PbSO3 (P21/m): theory against experiment

Density
- calculated, r²SCANh: 6.51 g/cm³
- calculated, PBEsol: 6.6 g/cm³
- calculated, HSE06: 6.36 g/cm³
- calculated, PBE: 6.16 g/cm³
- calculated, r²SCAN+rVV10: 6.61 g/cm³
- calculated, r²SCAN: 6.47 g/cm³
- experiment: 6.37 g/cm³ (scotlandite, monoclinic, directly measured)

Highest zone-center phonon (calculated without LO-TO splitting)
- calculated, r²SCAN: 937 cm⁻¹
- calculated, PBEsol: 902.8 cm⁻¹
- calculated, SevenNet-0 (machine-learned potential): 849.3 cm⁻¹
- experiment: 935 cm⁻¹ (Raman)

Volume
- calculated, r²SCAN+rVV10: 14.42 Å³/atom
- calculated, r²SCANh: 14.66 Å³/atom
- calculated, PET-OMat-S (machine-learned potential): 15.4 Å³/atom
- calculated, optB88-vdW: 15.09 Å³/atom
- calculated, MACE-MPA-0 (machine-learned potential): 15.75 Å³/atom
- calculated, r²SCAN: 14.73 Å³/atom
- calculated, TPSS: 14.68 Å³/atom
- calculated, PBEsol: 14.45 Å³/atom
- calculated, PET-MAD-S 1.6 (machine-learned potential): 14.77 Å³/atom
- calculated, PBE: 15.46 Å³/atom
- calculated, LAK: 14.95 Å³/atom
- calculated, SevenNet-l3i5 (machine-learned potential): 15.57 Å³/atom
- calculated, LDA: 13.72 Å³/atom
- calculated, HSE06: 15.01 Å³/atom
- experiment: 14.77 Å³/atom (diffraction)